| Compound | Symmetry | Case | Functional | Remark | Net magnetic moment [μB per atom] | expt. |
|---|---|---|---|---|---|---|
| monoclinic MnAu3Mg | P21/m | - | HSE06 | - | 0.9 | - |
| Fe5Si | P-3m1 | - | PBEsol | - | 1.6 | - |
| cubic Co7Cu | Fm-3m | - | WC | - | 1.4 | - |
| MnNi6Cd | P4/mmm | on the lattice of MnNi6Zn | PBEsol | - | 0.6 | - |
| triclinic CuAs2O6 | P-1 | - | PBEsol+SOC | - | 0.1 | - |
| GdMnRuGe2 | I-4m2 | +1% biaxial strain in the (001) plane | r²SCAN | - | 0.9 | - |
| orthorhombic RhCoPtAl | Pmmm | spins up-up-down | vdW-DF2 | doubtful: it relaxed to a cell whose proportions differ from the given one's by over 8% | 0.2 | - |
| rhombohedral Fe3Ni4 | R3 | - | r²SCAN | - | 1.7 | - |
| Ni2Si | P63/mmc | on the lattice of Pd2Si | optB86b-vdW | - | 0.0 | - |
| rhombohedral CrFe3 | R-3m | - | BLYP | doubtful | 1.5 | - |
| CdCoAl4O8 | F-43m | - | HSE06 | - | 0.2 | - |
| rhombohedral Ir4Co | R-3m | - | PBEsol | - | 0.3 | - |
| hexagonal Ti5Al4 | P63/mcm | on the lattice of Zr5Al4 | PBEsol | doubtful | 0.1 | - |
| Mn2CoPb3 | Cmmm | on the lattice of Mn2CoSn3 | TASK | - | 1.4 | - |
| tetragonal FePt6Ni | P4/mmm | +4.5% biaxial strain in the (001) plane | optB88-vdW | - | 0.1 | - |
| trigonal VHf2Pt2S10 | P-3m1 | - | rev-vdW-DF2 | - | 0.1 | - |
| CoNiAg2 | P-6m2 | - | HSE06 | - | 0.7 | - |
| hexagonal LuNi5 | P6/mmm | - | r²SCAN | - | 0.3 | - |
| orthorhombic Hf2CrMoN2 | Amm2 | - | AM05 | doubtful | 0.3 | - |
| hexagonal BaCo2Ge | P63/mmc | - | PBEsol | - | 0.6 | - |
| monoclinic Co2Mn3 | C2/m | - | PBEsol | not the ground state; doubtful | 0.0 | - |
| hexagonal Ni6CuGe | P-6m2 | +3% uniaxial strain along [1-100] | N12 | - | 0.1 | - |
| tetragonal Rb5RhTeO2 | P4/mmm | on the lattice of Rb5RhSeO2 | DD-r2SCANH | - | 0.2 | - |
| FePdSe4 | C2/m | spins up-up-down | rev-vdW-DF2+SOC | - | 0.1 | - |
| RePt3S8 | C2/m | - | vdW-DF-C09 | - | 0.1 | - |
| orthorhombic MnFePtNi5 | Amm2 | +2% uniaxial strain along [100] | PBEsol | - | 1.2 | - |
| Co3Pt3Cu | Cm | +6.75% shear strain between [001] and [010] | HSE06 | doubtful: the run may have ended in a false, metastable or unconverged electronic or spin state | 1.0 | - |
| triclinic La4Ni3PdO10 | P-1 | - | PBEsol | - | 0.2 | - |
| monoclinic MnPtSeS3 | Cm | - | r2SCAN+rVV10 | - | 0.5 | - |
| tetragonal MnCr3Co | I4mm | - | PBEsol | - | 0.5 | - |
| tetragonal Co3Pt4Cu | P4/mmm | - | HSE06 | - | 1.0 | - |
| rhombohedral LuFe2O4 | R-3m | - | PBEsol | - | 1.3 | saturation moment per atom 0.4143 μB (charge-ordered layered rhombohedral-derived, magnetisation) |